PBEsol predicts that Ge5Si3 (P3m1) (+1.2% biaxial strain in the (0001) plane) (remark: doubtful: the gap is so narrow that the bands may be crossed or inverted) has a calculated E$_g$ (direct) of 0.112 eV.
GW (G0W0 from PBE) predicts that GaAs (+6.75% shear strain between [110] and [001]) has a calculated E$_g$ (direct) of 0.304 eV. Experiment gives unstrained GaAs (cubic, F-43m) a band gap of 1.4 eV (298 K).
r²SCAN gives In$_3$PAsSb (Imm2) (remark: doubtful: the gap is so narrow that the bands may be crossed or inverted) a calculated E$_g$ (direct) of 0.087 eV.
HSE06 gives Ag$_4$V$_2$O$_7$ (P-3m1) a calculated E$_g$ (direct) of 2.073 eV.
HSE06 gives AuScSe$_2$ (P3m1) a calculated E$_g$ (direct) of 0.724 eV.
r2SCAN+D3(BJ) predicts that B1 RbCl has a calculated E$_g$ (direct) of 5.649 eV. In experiments on it, the band gap is 8.3 eV.
BLYP gives Cd$_2$SnGeO$_6$ (R3) (at 8 GPa) a calculated E$_g$ (direct) of 1.114 eV.
HSE06@PBE predicts that GaAl$_2$N$_3$ (C222) (at 2.5 GPa) has a calculated E$_g$ (direct) of 4.721 eV. Experimentally, GaAl2N3 (alloy, P63mc) has a band gap of 4.87 eV (film, optical transmittance and reflectance).
PBE gives GaAlAsSb (P3m1) (-0.8% uniaxial strain along [0001]) a calculated E$_g$ (direct) of 0.167 eV.
HSE06@PBE predicts that Hf$_3$ZrO$_8$ (P-4m2) (+2% biaxial strain in the (100) plane, other dimensions held) has a calculated E$_g$ (direct) of 6.358 eV.
HSE06@PBE gives In$_2$Ga$_2$SSe$_3$ (P3m1) (+1% uniaxial strain along [1-100]) a calculated E$_g$ (direct) of 0.936 eV.
HSE06@PBE predicts that Na3Li3Cl4I2 (P2/m) (+3% biaxial strain in the (100) plane) has a calculated E$_g$ (direct) of 3.723 eV.